Crystal  Space group  measured  Functional  Result
Ba2YPuO6  I4/m  -  r2SCAN+U  mean Bader charge (Ba) 1.57 e; mean Bader charge (Y) 2.21 e; mean Bader charge (Pu) 2.57 e; mean Bader charge (O) -1.32 e
ScPd14Au  P4/mmm  -  r²SCAN  permittivity at 633 nm (ε1) -13; permittivity at 633 nm (ε2) 19
Pt3AgAu2  P-3m1  -  r²SCAN  field gradient Vzz (Ag) -5.44 ×10²¹ V/m²; field gradient's asymmetry (Ag) 0.00
CaYPt2  Amm2  -  r²SCAN  states at the Fermi level 0.42 per eV per atom
Ca2PdP3  Fmmm  -  r²SCAN  permittivity at 633 nm (ε1) 8.4; permittivity at 633 nm (ε2) 10
ScPaCl6  C2/m  -  r2SCAN+rVV10  energy above hull 66 meV/atom; cohesive energy 4.65 eV/atom; density 3.71 g/cm³; formation energy with spin-orbit coupling -2.277 eV/atom
K2LiVAs2  Ibam  -  r2SCAN+rVV10  site moments (V) 1.92 μB; site moments (As) -0.11 μB
Sc2IrZn  P4/mmm  -  r²SCAN  reflectance (450 nm) 46 %; reflectance (550 nm) 45 %; reflectance (633 nm) 46 %; reflectance (650 nm) 47 %
Au2GeSb  Pmmn  -  r²SCAN  mean Bader basin volume (Au) 22.1 Å³; mean Bader basin volume (Ge) 17.8 Å³; mean Bader basin volume (Sb) 24.8 Å³
Ta2Ir2AlSb  I-42d  -  r2SCAN with spin–orbit coupling  r2SCAN gap with the coupling 0.76 eV
Ca2AuGa  Amm2  -  r²SCAN  energy of formation -0.65 eV per atom
ZrSnS3  Pnma  band gap 1.21 eV (powder, optical measurement)  GW (G₀W₀@r2SCAN)  computed band gap 1.80 eV
UOSe  P4/nmm  density 10.4 g/cm³ (tetragonal)  r²SCAN  density 10.2 g/cm³
CuAlSeS  I212121  -  r²SCAN  bulk over shear modulus 2.31; longitudinal sound speed 5.47 km/s; transverse sound speed 2.87 km/s; mean sound speed 3.21 km/s; Debye temperature 352 K; minimum lattice thermal conductivity 0.85 W/(m K)
Ni3CrS4  P-43m  -  r²SCAN  elastic constant (C11) 119 GPa; elastic constant (C12) 29.6 GPa; elastic constant (C44) 15.1 GPa
Er2OBr3  C2/m  -  r2SCAN+rVV10  hole density of states mass 12 m_e; effective density of valence states at 300 K 9.9e+20 per cm³
Zr4RhZn  I422  -  r²SCAN  mean Bader charge (Zr) 0.77 e; mean Bader charge (Rh) -1.85 e; mean Bader charge (Zn) -1.22 e
WPO5  P212121  -  r2SCAN+U  net moment 0.14 μB per atom
YCu5Au7  Imm2  -  r²SCAN  permittivity at 633 nm (ε1) -11; permittivity at 633 nm (ε2) 11
Sc6ZnAs2  P-62m  -  r²SCAN  magnetisation 0.39 T; spin polarisation at Fermi level 60 %
MoPt5  Cmmm  -  r²SCAN  site moments (Mo) 0.50 μB
C18H12Br5Fe2N6S6  R3  -  r2SCAN+rVV10  electrons per atom (filled shells, Fe 3d) 6.3; band centre from the valence band top (filled shells, Fe 3d) -2.76 eV; electrons per atom (filled shells, C 2p) 2.7; band centre from the valence band top (filled shells, C 2p) -6.18 eV; electrons per atom (filled shells, N 2p) 3.5; band centre from the valence band top (filled shells, N 2p) -5.95 eV
C12H18N6O  C2/c  -  r2SCAN+rVV10  volume 8.6 Å³ per atom
C25H32N2O7  P1  -  r2SCAN+rVV10  elastic constant (C24) 0.0 GPa; elastic constant (C25) 1.9 GPa; elastic constant (C26) 0.5 GPa; elastic constant (C34) 5.3 GPa; elastic constant (C35) -0.7 GPa; elastic constant (C36) -1.3 GPa